Simulation summary

SrRu₂GaAs (space group #107) by r²SCAN → cell volume per atom 19.4 A^3/atom
ReIr₅ (space group #65) by OFR2 → cell volume per atom 14.2 A^3/atom
Hf₂LiIn (space group #123) by WC → cell volume per atom 19.3 A^3/atom
BaCu₂SiS₄ (space group #121) by GGA-PBEsol → cell volume per atom 20.1 A^3/atom
Cd2OS (space group P3m1), at 2 GPa by optPBE-vdW → cell volume per atom 20.9 A^3/atom
Al2GeS (space group I-42d) by LDA → cell volume per atom 21.2 A^3/atom
AgCuSb (space group #216), -1.5% biaxial strain in the (001) plane by HSE → cell volume per atom 19.6 A^3/atom
SrCaAu₂Sb₂ (space group #8) by r²SCAN → cell volume per atom 27.5 A^3/atom
Ga₄Al₃PAs₆ (space group #160), +1.5% uniaxial strain along [0001] by GGA-PBEsol → cell volume per atom 22.6 A^3/atom
VRu5 (space group Cmmm) by HSE → cell volume per atom 13.3 A^3/atom
MgHg2Zn2Te5 (space group R3m) by PET-MAD-S 1.6 (machine-learned potential) → cell volume per atom 32.3 A^3/atom
ScNi₆P₄ (space group #187) by r²SCAN → cell volume per atom 11.8 A^3/atom
PtZr₂S₃Se₃ (space group #156) by r²SCAN+D3(BJ) → cell volume per atom 22.7 A^3/atom
Cd₃ZnSe₄ (space group #160) by LDA → cell volume per atom 26.1 A^3/atom
LiBa₂AgAs₂ (space group #187) by GGA-PBEsol → cell volume per atom 26.5 A^3/atom
SnSi₂ (space group #156), +1.2% biaxial strain in the (0001) plane by GGA-PBEsol → cell volume per atom 24.9 A^3/atom
Mg₄HgSe₂Te₃ (space group #44) by MACE-MPA-0 (machine-learned potential) → cell volume per atom 31.9 A^3/atom
Rb₂TlSbO₄ (space group #44) by r²SCAN → cell volume per atom 22.3 A^3/atom
SrZnO2 (space group Pnma), at 8 GPa by rigid-ion Morse (force field) → cell volume per atom 12.8 A^3/atom; vs experiment: SrZnO2 (Pnma) at ambient pressure: volume = 13.90 Å³/atom (diffraction)
lithium thiogallate (space group #122) by r²SCAN+SOC → cell volume per atom 20.0 A^3/atom; vs experiment: LiGaS2 (Pna21): volume = 20.01 Å³/atom (diffraction)
Rb₂HgBr₃Cl (space group #8) by r²SCAN → cell volume per atom 35.6 A^3/atom
HfNbGe₂ (space group #166) by PET-MAD-S 1.6 (machine-learned potential) → cell volume per atom 18.7 A^3/atom
lithium gallate (space group #122) by LDA → cell volume per atom 10.8 A^3/atom; vs experiment: LiGaO2 (Pna21): volume = 10.75 Å³/atom (diffraction)
V₃TaN (space group #221) by HISS+SOC → cell volume per atom 12.6 A^3/atom
gamma-copper(I) iodide (space group #216) by GFN1-xTB (tight binding) → cell volume per atom 29.7 A^3/atom; vs experiment: volume = 29.08 Å³/atom (diffraction)
Cs₂YbCl₄ (space group #139), +1.5% biaxial strain in the (001) plane by SevenNet-0+D3(BJ) (machine-learned potential) → cell volume per atom 35.7 A^3/atom
InGaSe₂ (space group #15) by PBEsol+D3 (remark: doubtful: it relaxed to a cell whose proportions differ from the given one's by over 8%) → cell volume per atom 23.8 A^3/atom
scheelite-type BaWO4 (space group I41/a), at 6 GPa by optPBE-vdW → cell volume per atom 15.9 A^3/atom
Sn4SiGe3 (space group Pmm2) by r²SCAN → cell volume per atom 28.3 A^3/atom
Ruddlesden-Popper Ba₂ZrO₄ (space group #139), at 6 GPa by r²SCAN → cell volume per atom 16.2 A^3/atom; vs experiment: Ba2ZrO4 (I4/mmm) at ambient pressure: volume = 17.16 Å³/atom (diffraction)
KNa3TiS4 (space group P-43m) by r²SCAN → cell volume per atom 31.8 A^3/atom
HAlO2 (space group Cmc21) by optPBE-vdW → cell volume per atom 8.3 A^3/atom; vs experiment: volume = 8.16 Å³/atom (diffraction)